First-principles data

hybrid DFT (HSE06) gives lead metastannate (PbSnO3) (space group Pm-3m, no. 221) (keeping the PbTiO3 lattice) a calculated band gap of 4.03 eV. In experiments on unstrained PbSnO3 (Fd-3m), the band gap is 2.8 eV (powder, UV-vis diffuse reflectance).
hybrid DFT (HSE06) predicts that CuPtSb (space group F-43m) has a calculated band gap of 0.00 eV.
HSE06@PBE predicts that lanthanum lutetium oxide (LaLuO3) (space group P3m1, no. 156) (under uniaxial strain of +1.5% in the [11-20] direction, other dimensions fixed) (remark: doubtful: the k-points may have missed a band edge, or a crossing of bands) has a calculated band gap of 6.00 eV. Measurements on unstrained LaLuO3 (perovskite, Pnma) find an optical gap of 5.6 eV.
DFT-LDA predicts that Mg3Ru2 (space group P4132, no. 213) has a calculated band gap of 0.00 eV.
PBEsol0 predicts that Na5Cl4Br (space group R-3m, no. 166) (-0.75% biaxial strain parallel to (0001)) has a calculated band gap of 6.12 eV.
HSE06@PBE predicts that double perovskite Cs2AgAsBr6 has a calculated band gap of 1.42 eV.
rev-vdW-DF2 gives Sc2Ge2Te5 (space group P-3m1) (+2.4% biaxial strain in the (0001) plane, other dimensions held) a calculated band gap of 0.82 eV.
HSE06@PBE predicts that calcium carbonate (CaCO3) (space group Pnma, no. 62) has a calculated band gap of 7.02 eV.
DFT (PBEsol) predicts that magnesium sulfide (MgS) (space group P63mc, no. 186) (-1% biaxial strain parallel to (0001)) has a calculated band gap of 3.36 eV.
GW (G0W0@PBE) gives SnGeS2 (space group Pmc21) a calculated band gap of 1.19 eV.
HSE06@PBE gives rock-salt magnesium oxide (-0.8% biaxial strain parallel to (001)) a calculated band gap of 6.33 eV. Measurements on unstrained MgO (Fm-3m) find a band gap of 7.7 eV (approximate).
DFT (PBE) predicts that CdZnSn2O6 (space group R3, no. 146) has a calculated band gap of 1.08 eV.
DFT (PBEsol) gives Hf3Mo3Sn2 (space group R32, no. 155) (-1.2% biaxial strain parallel to (11-20)) a calculated band gap of 0.00 eV.
DFT (PBEsol) gives YSc2InN4 (space group I-4m2) (+2.25% biaxial strain in the (001) plane, other dimensions held) a calculated band gap of 0.69 eV.
DFT (PBE) gives In6As3SbP2 (space group P31m, no. 157) (under uniaxial strain of -3% in the [0001] direction, other dimensions fixed) (remark: doubtful: the gap is so narrow that the bands may be crossed or inverted) a calculated band gap of 0.13 eV.
DFT (PBEsol) gives InAlO3 (space group P63/mmc) (on the lattice of LuAlO3) a calculated band gap of 1.96 eV.
revPBE gives HgZn4S5 (space group R3m) (-0.5% uniaxial strain along [1-100]) a calculated band gap of 1.22 eV.
DFT (PBE) predicts that titanium dioxide(B) (space group C2/m, no. 12) has a calculated band gap of 2.75 eV. In experiments on it, the band gap is 3.0 eV (TiO2 (B), n-type).
hybrid DFT (HSE06) gives Zn2SeTe (space group P3m1, no. 156) a calculated band gap of 1.28 eV. Measurements on ZnSe0.5Te0.5 (alloy, F-43m) find a band gap of 2.12 eV.
hybrid DFT (HSE06) gives scandium oxide (Sc2O3) (space group R-3c, no. 167) a calculated band gap of 6.06 eV. In the lab, Sc2O3 (Ia-3) shows a band gap of 6.0 eV (approximate).
DFT (PBEsol) gives ScAgS2 (space group R3m) a calculated band gap of 1.00 eV.
HSEsol gives InB2N3 (space group P3m1) (-1.2% uniaxial strain along [0001]) a calculated band gap of 0.98 eV.
PBE0 gives ScInAlN3 (space group P3m1) (on the lattice of ScInGaN3) a calculated band gap of 3.60 eV.
DFT (PBE) predicts that Ca2SnTeO6 (space group C2/m) (+0.5% biaxial strain in the (001) plane) has a calculated band gap of 1.30 eV.
hybrid DFT (HSE06) gives Pb2ZrSnO6 (space group P4mm, no. 99) (ordered P4mm structure with 33% unlike-atom pairs) a calculated band gap of 3.38 eV.
r2SCAN+rVV10 predicts that Ag5CuSn2 (space group Pmm2) has a calculated band gap of 0.00 eV.
HSE06@PBE gives Mg3Y2As4 (space group P-43m, no. 215) (+0.75% biaxial strain parallel to (001)) a calculated band gap of 1.97 eV.
PW91 predicts that VSnS4 (space group Cmmm, no. 65) (keeping the NbSnS4 lattice) has a calculated band gap of 0.00 eV.
PBE0@PBE predicts that Ge3SO6 (space group Cmcm, no. 63) has a calculated band gap of 4.69 eV.
SCAN gives cubic perovskite SrNbO3 (space group Pm-3m) a calculated band gap of 0.00 eV.
GW (G0W0@PBE) predicts that LiAlHf2O6 (space group Pmm2) has a calculated band gap of 3.64 eV.
DFT (r2SCAN) gives Sn2PbSi (space group R3m) (+2% uniaxial strain along [0001], other dimensions held) a calculated band gap of 0.00 eV.